DFT results

Q: What does DFT (PBE) give for GaIn3N4 (gallium indium nitride) (#8)?
A: The density is 6.526 g/cm³, the mean distance to the nearest neighbour is 2.075 Å, the lattice constant a is 12.82 Å, the lattice constant b is 3.487 Å, the lattice constant c is 6.055 Å and the β of the conventional cell is 117.9 °.

Q: What does GW (G₀W₀@PBE) give for TaNbO5 (tantalum niobium oxide) (#6)?
A: The calculated band gap is 3.11 eV.

Task: estimate the DFT-LDA result for Sc3CoC4 (scandium cobalt carbide) (#71) (-1% biaxial strain in the (001) plane).
Answer: density of states within about 0.2 eV of the Fermi level 0.398 states/eV per atom

Q: What does PBEsol+U give for Pb2ZrTiO6 (P4/mmm) (remark: doubtful)?
A: The electron effective mass is 0.84 m_e.

Experiment gives Co (ε, hexagonal, P63/mmc) a density of 8.85 g/cm³.
Q: What does DFT (PBEsol) give for dhcp cobalt (#194)?
A: The lattice constant a is 2.451 Å, the lattice constant c is 7.950 Å, the density is 9.460 g/cm³ and the mean distance to the nearest neighbour is 2.440 Å.

Q: What does HSE06 hybrid DFT give for AlSc2Ga3PN5 (#143) (+4.5% biaxial strain in the (11-20) plane)?
A: The calculated smallest direct gap is 3.066 eV.

Q: What does HSE06@PBE give for tetragonal germanium disulfide (#122)?
A: The calculated smallest direct gap is 3.684 eV.

Q: What does r2SCAN meta-GGA give for MnSbO3 (#15) (spins ferromagnetic) (remark: doubtful: it includes the strain energy of another functional's geometry)?
A: The formation energy is -1.69 eV/atom.

Task: estimate the HSE06@PBE result for Sn3S2Se (#12) (-1% uniaxial strain along [001]).
Answer: calculated band gap 0.49 eV

Q: What does r2SCAN meta-GGA give for Ga4In2N3Sb3 (Cm) (remark: doubtful)?
A: The density of states within about 0.4 eV of the Fermi level is 0.236 states/eV per atom.

Q: What does PET-MAD-S 1.6 (machine-learned potential) give for Na5AgF6 (sodium silver fluoride) (#10) (+2.4% uniaxial strain along [100], other dimensions held)?
A: The energy relative to the unstrained cell is 1.971 meV/atom and the uniaxial stress, positive in tension is 2.039 GPa.

When Ga2AlN3 (alloy, P63mc) is measured, the band gap is 4.09 eV (film, photoluminescence peak).
Task: estimate the DFT (PBE) result for Ga2AlN3 (Cm) (+1.5% uniaxial strain along [100]).
Answer: calculated band gap 2.20 eV

As measured, Na2Te (Fm-3m) has a volume of 32.60 Å³/atom (diffraction).
Q: What does DFT (PBE) give for Na2Te (Fm-3m)?
A: The volume is 32.8 Å³/atom.

Task: estimate the PBE+D3(BJ) result for ReMoS2Se2 (#187) (at 6 GPa).
Answer: lattice constant a 3.167 Å, lattice constant c 11.66 Å, density 8.265 g/cm³, mean distance to the nearest neighbour 2.440 Å and mean distance from the Mo site to its 6 nearest neighbours 2.497 Å

Q: What does PET-MAD-S 1.6 (machine-learned potential) give for Cd4TeSSe2 (P3m1) (-3% biaxial strain in the (0001) plane)?
A: The energy relative to the unstrained cell is 13.19 meV/atom and the mean in-plane stress, positive in tension is -2.448 GPa.

Q: What does r2SCAN+D3(BJ)-ATM give for HfZrTi2O8 (hafnium zirconium titanium oxide) (#25) (+3% shear strain between [001] and [010])?
A: The hole mass (harmonic mean over directions) is 1.835 m_e, the energy relative to the unstrained cell is 1.060 meV/atom and the shear stress is 0.902 GPa.

Q: What does GLLB-SC give for Ga3AlN4 (Pm) (at 20 GPa)?
A: The hole mass (harmonic mean over directions) is 0.553 m_e.

In experiments on PdSe2 (distorted pyrite-type orthorhombic, Pbca), the density is 6.77 g/cm³.
Q: What does rev-vdW-DF2 give for cubic palladium diselenide?
A: The lattice constant a is 6.227 Å, the density is 7.273 g/cm³, the mean distance to the nearest neighbour is 2.511 Å and the shortest distance from Pd to another atom is 2.604 Å.

Q: What does PET-OMat-S (machine-learned potential) give for Nb3Zr2C2N3 (#160) (-1% biaxial strain in the (11-20) plane)?
A: The volume is 11.6 Å³/atom.

Q: What does MACE-MPA-0+D3(BJ) (machine-learned potential) give for CdHgS2 (cadmium mercury sulfide) (#8)?
A: The volume is 25.7 Å³/atom.

Measurements on NbCo2 (Fd-3m) find a volume of 12.95 Å³/atom (diffraction).
Q: What does DFT (PBEsol) give for NbCo2 (Fd-3m)?
A: The volume is 12.2 Å³/atom.

Q: What does DFT (PBE) give for SnCO4 (#125)?
A: The density of states within about 0.4 eV of the Fermi level is 0.103 states/eV per atom.

Q: What does DFT-LDA give for VPtTe4 (vanadium platinum telluride) (#10)?
A: The magnetic moment is 0.25 μB/atom.

Task: estimate the r2SCAN+rVV10 result for SnZnO2 (tin zinc oxide) (#99) (remark: doubtful: it includes the strain energy of another functional's geometry).
Answer: formation energy -1.35 eV/atom

Task: estimate the DFT (PBE) result for Li2TaNbO6 (lithium tantalum niobium oxide) (#146) (+1.5% biaxial strain in the (0001) plane).
Answer: lattice constant a 5.329 Å, lattice constant c 14.42 Å, density 5.391 g/cm³, mean distance to the nearest neighbour 1.974 Å, shortest distance from Ta to its first shell of neighbours 1.919 Å and longest distance from Ta to its first shell of neighbours 2.128 Å

Q: What does DFT (PBE) give for Cr4Fe2C (Fd-3m)?
A: The volume is 10.6 Å³/atom.

Q: What does r2SCAN meta-GGA give for MgZnO2 (magnesium zinc oxide) (#115) (-1.5% biaxial strain in the (001) plane)?
A: The lowest optical phonon at the zone centre (negative if imaginary) is 180.2 cm⁻¹ and the mean electronic relative permittivity is 3.433.

Task: estimate the r2SCAN+D3(BJ)-ATM result for the Li-La-Bi compound Li3LaBi2 (#164) (+2% biaxial strain in the (0001) plane, other dimensions held).
Answer: lowest optical phonon at the zone centre (negative if imaginary) 62.20 cm⁻¹

Task: estimate the DFT (PBEsol) result for Sn2FeTaO6 (tin iron tantalum oxide) (#225) (remark: not the ground state).
Answer: density of states within about 0.2 eV of the Fermi level 0.158 states/eV per atom, spin polarisation near the Fermi level 3.39 % and largest spin moment on one atom 3.946 μB

Task: estimate the DFT (PBEsol) result for B11 CuTi (at 10 GPa).
Answer: change in volume -5.862 %

Q: What does DFT-LDA give for the Cu-Zn-Sn compound CuZn3Sn2 (#25) (+1.5% biaxial strain in the (100) plane)?
A: The calculated band gap is 0.00 eV.

Q: What does PBE+rVV10L give for BiSbTe3 (#8) (remark: doubtful)?
A: The density of states within about 0.2 eV of the Fermi level is 0.048 states/eV per atom.